Calculated properties

At the HSE06+D3(BJ) level, C34H28N4 (C2/m) (at 1.5 GPa) shows an average volume per atom of 9 Å^3/atom. Experimentally, C34H28N4 (C2/m) at ambient pressure has a volume of 10.25 Å³/atom (296 K, diffraction).
According to PBEsol, UIr3B2 (P6/mmm) (+1% uniaxial strain along [0001]) has a lattice constant a of 5.371 Å, a lattice parameter c of 3.174 Å, a mass density of 17.51 g/cm³, an average nearest-neighbor distance of 2.366 Å, a distance from uranium to the closest atom in its first coordination shell of 3.101 Å and a maximum first-shell bond length around uranium of 3.174 Å. In the lab, unstrained UIr3B2 (P6/mmm) shows a = 5.369, c = 3.181 Å (diffraction).
At the r²SCAN level, Pt6CrNb (P4/mmm) shows a density of states within about 0.2 eV of the Fermi energy of 0.680 states/eV per atom, a spin polarization P close to the Fermi level of 44.64 % and a max. atomic spin moment ms of 3.557 μ_B.
According to r²SCAN+rVV10, MoTe2 (P-6m2) has an average volume per atom of 27 Å^3/atom. Measurements on MoTe2 (P63/mmc) find a volume of 24.96 Å³/atom (diffraction).
At the PBEsol level, SnHgLi2S2Te2 (Ama2) shows an energy relative to the ordered Fmm2 structure of 76.23 meV atom⁻¹.
According to rVV10, C4H10N2O4 (P2_1/c) has a calculated minimum direct energy gap of 2.868 eV.
At the r²SCAN-L level, AlIn2Mn5 (I4/mmm) shows a calculated band gap of 0.0 eV.
At the MS-PBEl level, Ca7Sb3O2 (I4/mmm) shows an average volume per atom of 25 Å^3/atom.
At the PBEsol level, AuPTe (Cm) (uniaxial [010] strain of +1.2%) shows a lattice constant a of 7.264 Å, a unit cell dimension b of 3.940 Å, a lattice parameter c of 4.576 Å, a mass density of 9.016 g/cm³, an average nearest-neighbor distance of 2.491 Å and a distance from gold to the closest atom in its first coordination shell of 2.462 Å.
According to PBEsol, Tl2SeCl4Br2 (I4/mmm) ((001) plane strained biaxially by +3%) has an effective mass of electrons of 0.43 m0.
At the HSE06+D3 level, C10H6Se2 (P-1) ((001) plane strained biaxially by +2%, remaining dimensions unchanged) shows a calculated minimum direct energy gap of 3.276 eV.
According to r²SCAN, MnCrHf2 (Fm-3m) (uniaxial [111] strain of -3%) has a net spin moment of 0.7 μ_B/atom.
According to SevenNet-0 (machine-learned potential), CdAc2O4 (I4/mmm) (on the lattice of MgAc2O4) has an elastic stiffness c44 of 32.88 GPa, a polycrystalline Poisson's ratio ν (Hill average) of 0.367, a polycrystalline longitudinal sound velocity of 4.899 km s⁻¹, a transverse sound velocity vt of the polycrystalline aggregate of 2.245 km s⁻¹ and an elastic-constant Debye temperature TD of 305.4 K.
According to SevenNet-0 (machine-learned potential), Rb2TeO2F4 (I4/m) (uniaxial [100] strain of -0.75%) has an average volume per atom of 21 Å^3/atom.
At the LAK level, Ti2MoGe2Si4 (C222) shows a calculated band gap of 0.0 eV.
According to mBEEF, AcAuTeO6 (P312) (remark: doubtful: the cells may be in different spin or electronic states, so their differences needn't come from the stated change) has a formation energy from the elements of -1.6 eV/atom.
According to MS-B86bl, Au2Sr4O (P2_1/m) (lattice parameters set to Ba4Au2O values) has a density of states within about 0.4 eV of the Fermi energy of 0.515 states/eV per atom.
At the r²SCAN level, BaGe (P-1) shows a density of states within about 0.2 eV of the Fermi energy of 0.462 states/eV per atom, a polycrystalline shear modulus in the Voigt-Reuss-Hill approximation of 12.67 GPa, a polycrystalline Young's modulus (Hill) of 33.35 GPa, a polycrystalline Poisson's ratio ν (Hill average) of 0.316, a polycrystalline longitudinal sound velocity of 2.904 km s⁻¹ and a transverse sound velocity vt of the polycrystalline aggregate of 1.506 km s⁻¹.
At the r²SCAN level, GaNi6Mn (P-6m2) shows a mass density of 8.837 g/cm³, an average nearest-neighbor distance of 2.484 Å, a lattice constant a of 5.034 Å, a lattice parameter c of 4.082 Å and a mean distance d_avg of the 12 nearest atoms from the Ga site of 2.517 Å.
According to LDA, Sr3AsClBr2 (P4/mmm) has a polycrystalline shear modulus in the Voigt-Reuss-Hill approximation of 22.47 GPa, a polycrystalline Young's modulus (Hill) of 56.51 GPa, an elastic stiffness c11 of 98.63 GPa, an elastic stiffness c12 of 10.40 GPa and an elastic stiffness c13 of 9.19 GPa.
At the r²SCAN level, AlZn2NaSe4 (Aem2) shows an effective mass of electrons of 0.18 m0.
According to r²SCAN, BiCuTe (C2/c) (lattice parameters set to AuBiTe values) has an incompressibility of 15 GPa.
According to PBEsol, MnCuZn6 (P4/mmm) has a net spin moment of 0.4 μ_B/atom.
According to r²SCAN, PtEu2 (Fm-3m) has an average volume per atom of 30 Å^3/atom.